First-principles data

formula & symmetry & method & result & experiment \\
\hline
orthorhombic Ni4B3 & - & HSE06 & volume 8.2 Å³/atom & volume = 8.36 Å³/atom (diffraction) \\
cerussite (PbCO3) & - & r²SCANh & calculated least direct gap 4.65 eV & band gap = 4.4 eV \\
Au2Sc & I4/mmm & r²SCANh & lattice constant a 3.526 Å; lattice constant c 8.790 Å & a = 3.508, c = 8.725 Å (MoSi2 type) \\
argyrodite-type Ag7AsS6 & - & PBE0 & volume 21.2 Å³/atom & volume = 20.52 Å³/atom (diffraction) \\